Simulation summary

Within evGW0@r2SCAN, tetragonal ZnSnO2 (I4mm) is found to have a calculated bandgap energy of 2.49 eV.
monoclinic aluminium selenide (Cc) (+2% biaxial strain in the (001) plane) was studied in hybrid DFT (HSE06), where its calculated bandgap energy equals 2.88 eV. In experiments on unstrained Al2Se3 (Cc), the band gap is 3.1 eV.
Within DFT (r2SCAN), monoclinic CaGa4O7 (C2/c) is found to have an E_form of -2.31 eV/atom.
orthorhombic KAuSe (Cmcm) was studied in vdW-DF-C09 (remark: doubtful: it relaxed to a cell whose proportions differ from the given one's by over 8%), where its electron effective mass equals 0.36 m_e.
Within hybrid DFT (HSE06), orthorhombic ordered Cs0.5Rb1.5Te0.75Se0.25 (Fmm2) is found to have an atomic volume of 51.9 Å3/atom.
Within rMS-RPBEl, triclinic Mg3Zn3S2Se2Te2 (P1) is found to have an electron effective mass of 0.19 m_e.
Within DFT (LDA), hexagonal Mg2CdBN3 (P63/mmc) is found to have an E_form of -0.67 eV/atom.
Within DFT-PBEsol, hexagonal Mn5Co (P-62m) is found to have a second-order elastic constant C33 of 601.6 GPa, a second-order elastic constant C44 of 154.7 GPa, a Hill-averaged Poisson ratio of 0.287, a longitudinal sound velocity v_l (polycrystalline) of 7.572 km/s, a polycrystalline shear wave velocity of 4.139 km/s and a Debye temperature Θ_D from the average sound velocity of 633.6 K.
Within hybrid DFT (HSE06), cubic Zr3PbO8 (P-43m) is found to have a calculated E_g (direct) of 3.914 eV.
cubic ScCu4Zn (F-43m) was studied in hybrid DFT (HSE06) (remark: without LO-TO splitting), where its highest optical phonon frequency at Γ equals 318 cm^-1.
hexagonal Ti3GaN2 (P63/mmc) was studied in DFT (r2SCAN), where its calculated bandgap energy equals 0.00 eV.
GaAlN2 (Pmm2) was studied in r2SCAN-L, where its atomic volume equals 10.9 Å3/atom.
Within DFT-PBEsol, monoclinic CoAlSi (P21/m) (at 3 GPa) (remark: without LO-TO splitting) is found to have a highest optical phonon frequency at Γ of 473 cm^-1.
Within SevenNet-0 (machine-learned potential), Li2TlPO4 (I-42m) is found to have an E_form of -2.04 eV/atom.
La4Te3SeS3 (C2) was studied in DFT (r2SCAN), where its calculated bandgap energy equals 2.03 eV.
Within PET-OMat-S (machine-learned potential), NiAu2Zn (Fm-3m) is found to have a lowest ω_opt(Γ) (< 0 if imaginary) of 92.33 cm^-1.
orthorhombic ReNi2 (Cmcm) was studied in DFT-PBEsol, where its lowest ω_opt(Γ) (< 0 if imaginary) equals 135.7 cm^-1.
Within hybrid DFT (HSE06), monoclinic CrCuTe4 (P2/m) (-3% biaxial strain in the (100) plane) is found to have a total magnetic moment per atom of 0.50 μB/atom.
tetragonal ordered ZnS0.25Se0.5Te0.25 (I-42m) (-2% uniaxial strain along [001]) was studied in hybrid DFT (HSE06), where its calculated bandgap energy equals 2.30 eV.
cubic CuPd2Sn (Fm-3m) was studied in DFT (r2SCAN), where its E_form equals -0.39 eV/atom.
Within DFT (LDA), hexagonal La2PdCuGe2 (P-6m2) (+1.6% uniaxial strain along [1-100]) is found to have a calculated bandgap energy of 0.00 eV.
Within r2SCAN+D3(BJ), tetragonal Nb2S (P4/nmm) (+3% uniaxial strain along [110]) is found to have a unit cell dimension a of 3.371 Å, a cell length c of 9.056 Å, a crystal density of 7.036 g/cm^3, an average nearest-neighbor distance of 2.541 Å, a smallest first-neighbour distance of niobium of 2.501 Å and a longest Nb bond length in the first coordination shell of 3.371 Å.
Within DFT (r2SCAN), monoclinic PbHg3TeSe3 (Cm) is found to have an E_form of -0.28 eV/atom.
Within DD-RSH-CAM+SOC, CaZrPbO5 (P-1) (-1.2% uniaxial strain along [100]) is found to have a calculated E_g (direct) of 4.249 eV.